Crystal; Symmetry; System; Theory; Result; observed
cubic GaSb; -; wavelength: 589; HSE06 with independent particles; "HSE06 absorption coefficient at 589 nm 11.76 per μm; electronic contribution to the relative permittivity from HSE06 bands at the independent-particle level 11.94"; electronic permittivity 14.44
hafnon (HfSiO₄); -; (100) slab; the study of adsorption in HSE06 (starting from r2SCAN's structures); "HSE06 adsorption energy of CO -0.38 eV; HSE06 adsorption energy of H₂O -0.95 eV; E_ads(CO) − E_ads(H₂O) (HSE06) 0.57 eV"; -
BaCa(CO3)2; P321; -; a hybrid's calculation of manganese's light (HSE06 ΔSCF on r2SCAN+U's structure, scaled to measurement); emission energy Eem of Mn²⁺ 2.055 eV; -
KCu₂VS₄; No. 40; -; r2SCAN; "crystallographic density Dx 3.24 g/cm^3; decomposition energy (negative if stable) -4 meV atom⁻¹; cohesive energy 4.11 eV per atom"; -